SnGePAs in R3m / r²SCAN / ΔEf 0.1 eV per atom
HfAuCu in P4/nmm / r²SCAN / ΔEf -0.3 eV per atom
InGa3Sb3As in Cm / HSE (remark: doubtful: it includes the strain energy of another functional's geometry) / ΔEf -0.3 eV per atom
Ta2SiGe3 in Cm / r²SCAN / ΔEf -0.2 eV per atom
TiWN in Imma / r²SCAN / ΔEf -0.8 eV per atom
TaMo in Fd-3m / r²SCAN / ΔEf -0.1 eV per atom
Cu2HgSnSSe3 in Cm / r2SCAN+rVV10 (remark: doubtful: it includes the strain energy of another functional's geometry) / ΔEf -0.3 eV per atom
W2Ti2S7Se in P3m1 / HSE06+D3(BJ) / ΔEf -1.2 eV per atom
orthorhombic bismuth metasilicate in Cmc21 / MACE-MPA-0+D3(BJ) (machine-learned potential) / ΔEf -2.1 eV per atom
SrZrRh2 in P4/mmm / GGA-PBEsol / ΔEf -0.5 eV per atom
Mg3Sc4Zr in P4/mmm / GGA-PBEsol / ΔEf 0.0 eV per atom
SiGe13 in I-4m2 / r²SCAN / ΔEf 0.0 eV per atom
BaCu2AlS4 in I-42m / GGA-PBEsol / ΔEf -1.0 eV per atom
ZrTaMo2Ge2 in P4mm / r2SCAN-L / ΔEf -0.3 eV per atom
TiCu2 in P6/mmm / SOGGA11 / ΔEf -0.1 eV per atom
Zn2CdSe3 in I212121 / PET-OMat-S (machine-learned potential) / ΔEf -0.5 eV per atom
ScHfNO2 in I212121 / LAK (remark: doubtful: it includes the strain energy of another functional's geometry) / ΔEf -3.0 eV per atom
La2Pd2Si in Immm / SG4 (remark: doubtful: it includes the strain energy of another functional's geometry) / ΔEf -0.8 eV per atom
Zr4AlGe in I422 / r²SCAN / ΔEf -0.6 eV per atom
NbZr2CN2 in Imm2 / LDA (remark: doubtful: it includes the strain energy of another functional's geometry) / ΔEf -1.7 eV per atom
Ta3NbPd8 in C2/m / mBEEF / ΔEf -0.5 eV per atom
CuAu-type copper indium sulfide / vdW-DF2 / ΔEf -0.6 eV per atom [expt.: CuInS2 (I-42d): formation enthalpy -222 kJ/mol (give or take 0.034, from 902 to 1,110 K, by Knudsen-cell mass spectrometry)]
CoGaGe in F-43m / GGA-PBEsol / ΔEf -0.2 eV per atom
ScFeB2O6 in R-3 / HSE (remark: not the ground state) / ΔEf -2.7 eV per atom
HfSnTe4 in C2/m / GGA-PBEsol (remark: doubtful: it includes the strain energy of another functional's geometry) / ΔEf -0.4 eV per atom
V2Mo2SSe7 in P3m1 / rVV10 / ΔEf -0.7 eV per atom
CoPdPt2N in P4/mmm / HSE (remark: doubtful) / ΔEf 0.2 eV per atom
CsAuH3 in I4/mmm / r²SCAN / ΔEf -0.3 eV per atom
Mo2Rh3Ni in P-6m2 / r²SCAN (remark: doubtful) / ΔEf -0.1 eV per atom
CoCuGa2 in I-4m2 / SCAN+rVV10 / ΔEf -0.1 eV per atom
Cu5InTe in P4/mmm / MACE-MPA-0 (machine-learned potential) / ΔEf 0.1 eV per atom
Ti2GaN in R3m / RPA@r2SCAN / ΔEf -1.2 eV per atom